According to r2SCANh, ordered Mg₀.₅Zn₀.₅O (space group C2/c, monoclinic) has a calculated band gap of 3.89 eV. In the lab, Mg0.5Zn0.5O (alloy, P63mc) shows a band gap of 4.5 eV (film).

At the r2SCAN level, SnSi3Ge4 (space group Amm2) (+2.4% biaxial strain in the (001) plane) shows a calculated band gap of 0.25 eV.

According to r2SCAN, FeSi-type OsSi (space group P213) has a calculated band gap of 0.62 eV. In experiments on OsSi (P213), the band gap is 0.34 eV (cubic).

At the HSE06@PBE level, Zr₂LaKO₆ (space group I-42m, tetragonal) (under biaxial strain of +2.4% in the (001) plane) shows a calculated band gap of 5.37 eV.